{"compound": "2H-tungsten(IV) selenide", "system": "+2% uniaxial strain along [11-20]", "observed": "unstrained WSe2 (2H, P63/mmc): smallest direct gap = 1.73 eV", "method": "GFN1-xTB (tight binding)", "calculated smallest direct gap [eV]": 1.829}
{"compound": "SiGeO4", "space_group": "F-43m", "method": "PBE0", "calculated smallest direct gap [eV]": 6.876}
{"compound": "Ba2SnTiO6", "space_group": "P4mm", "method": "revPBE", "calculated smallest direct gap [eV]": 2.600}
{"compound": "CaAl2HfO6", "space_group": "R32, #155", "method": "revPBE", "calculated smallest direct gap [eV]": 3.897}
{"compound": "Ba2GeTe3", "space_group": "P-3m1, #164", "system": "on the lattice of Pb2GeTe3", "method": "DFT-PBE", "calculated smallest direct gap [eV]": 0.517}
{"compound": "magnesium metatitanate", "space_group": "P4mm, #99", "system": "on the lattice of MgHfO3", "observed": "unstrained MgTiO3 (R-3): band gap = 3.7 eV (298 K)", "method": "PBEsol+U", "calculated smallest direct gap [eV]": 3.710}
{"compound": "NaCl-type sodium iodide", "system": "at 1 GPa", "observed": "NaI (Fm-3m) at ambient pressure: band gap = 6.0 eV", "method": "GW (G₀W₀@PBE)", "calculated smallest direct gap [eV]": 5.727}
{"compound": "ZrSiC2", "space_group": "P63mc, #186", "method": "PBE0", "calculated smallest direct gap [eV]": 2.221}
{"compound": "Sc2InGaO6", "space_group": "R3, #146", "method": "DFT-r2SCAN", "calculated smallest direct gap [eV]": 3.857}
{"compound": "WMoO6", "space_group": "P4mm, #99", "system": "+2% biaxial strain in the (001) plane, other dimensions held", "method": "DFT-PBE", "calculated smallest direct gap [eV]": 0.157}
{"compound": "β-trisilicon tetranitride", "system": "+0.75% shear strain between [11-20] and [1-100]", "observed": "unstrained Si3N4 (Fd-3m): band gap = 5.05 eV", "method": "HSE06@PBE", "calculated smallest direct gap [eV]": 5.958}
{"compound": "In5ScN6", "space_group": "R3", "method": "rSCAN", "calculated smallest direct gap [eV]": 0.920}